Computed values

Task: estimate the PBE+U result for Fe$_2$Li$_6$Na$_8$O$_9$ [P1, triclinic].
Answer: V/N 12.4 A^3/atom

Task: estimate the WC result for α-cesium tin bromide.
Answer: V/N 38.2 A^3/atom

Q: What does PET-OMat-S (machine-learned potential) give for Mo$_2$WZrN$_4$ [P$\bar{3}$m1, trigonal] ((0001) plane strained biaxially by -1.2%)?
A: The V/N is 10.4 A^3/atom.

Q: What does optB88-vdW give for rock-salt TiN [Fm-3m] (+2.25% biaxial strain in the (001) plane)?
A: The V/N is 9.9 A^3/atom.
Experimentally, unstrained TiN (Fm-3m) has a volume of 9.49 Å³/atom (diffraction).

Task: estimate the GGA-PBE result for Li2Pd3TeO8 [R-3m].
Answer: V/N 12.4 A^3/atom

Task: estimate the MACE-MPA-0 (machine-learned potential) result for Al$_3$GaN$_4$ [P3m1, trigonal].
Answer: V/N 10.9 A^3/atom

Q: What does GGA-PBE give for EuSnNAs [P3m1]?
A: The V/N is 22.9 A^3/atom.

Q: What does AM05 give for rutile GeO2 [P42/mnm] (-0.5% biaxial strain in the (001) plane)?
A: The V/N is 9.6 A^3/atom.
When unstrained GeO2 (P42/mnm) is measured, the volume is 9.20 Å³/atom (diffraction).

Q: What does PET-MAD-S 1.6 (machine-learned potential) give for GaV$_6$Si [Pm$\bar{3}$, cubic]?
A: The V/N is 13.1 A^3/atom.

Q: What does r²SCAN give for SnAu$_4$Sb [R3, rhombohedral] (pressurized to 8 GPa)?
A: The V/N is 19.4 A^3/atom.

Task: estimate the GGA-PBEsol result for ZrHfMgSrO6 [No. 25].
Answer: V/N 14.0 A^3/atom

Task: estimate the PBEsol+D3(BJ) result for HgSr [Pm$\bar{3}$m, cubic].
Answer: V/N 28.7 A^3/atom
Experiment gives it a volume of 30.93 Å³/atom (diffraction).

Task: estimate the GGA-PBEsol result for Mo$_2$N (dimolybdenum nitride) [R$\bar{3}$m, rhombohedral].
Answer: V/N 11.7 A^3/atom
As measured, Mo2N (I41/amd) has a volume of 11.76 Å³/atom (diffraction).

Q: What does PBE+D3(BJ) give for HfTe$_5$ (hafnium pentatelluride) [Cmcm, orthorhombic] ((010) plane strained biaxially by -2%)?
A: The V/N is 30.7 A^3/atom.
Experimentally, unstrained HfTe5 (Cmcm) has a volume of 32.95 Å³/atom (diffraction).

Task: estimate the GGA-PBEsol result for NbWMo2 [Pm] (-2% biaxial strain in the (001) plane).
Answer: V/N 15.6 A^3/atom

Task: estimate the PBE+D3 result for SnGeSi$_2$O$_8$ [P3, trigonal] ((0001) plane strained biaxially by +2.4%).
Answer: V/N 18.5 A^3/atom

Q: What does r²SCAN give for Al$_2$NP [R3m, rhombohedral]?
A: The V/N is 15.0 A^3/atom.

Task: estimate the PET-OMat-S+D3(BJ) (machine-learned potential) result for ZrHfSi$_2$O$_8$ [I$\bar{4}$m2, tetragonal].
Answer: V/N 10.9 A^3/atom

Task: estimate the PET-MAD-S 1.6 (machine-learned potential) result for Zr2SiGe [Pmn21].
Answer: V/N 18.2 A^3/atom

Q: What does GGA-PBE give for MgCd3O4 [Cm]?
A: The V/N is 15.8 A^3/atom.

Task: estimate the rev-vdW-DF2 result for 2H-molybdenum diselenide.
Answer: V/N 20.5 A^3/atom

Q: What does r²SCAN give for NbTiN$_2$ [C2/m, monoclinic]?
A: The V/N is 10.1 A^3/atom.

Task: estimate the MACE-MPA-0 (machine-learned potential) result for Nb$_2$TaCN$_2$ [P$\bar{6}$m2, hexagonal].
Answer: V/N 11.1 A^3/atom

Task: estimate the PET-OMat-S (machine-learned potential) result for HfSiC$_2$ [P3m1, trigonal].
Answer: V/N 13.3 A^3/atom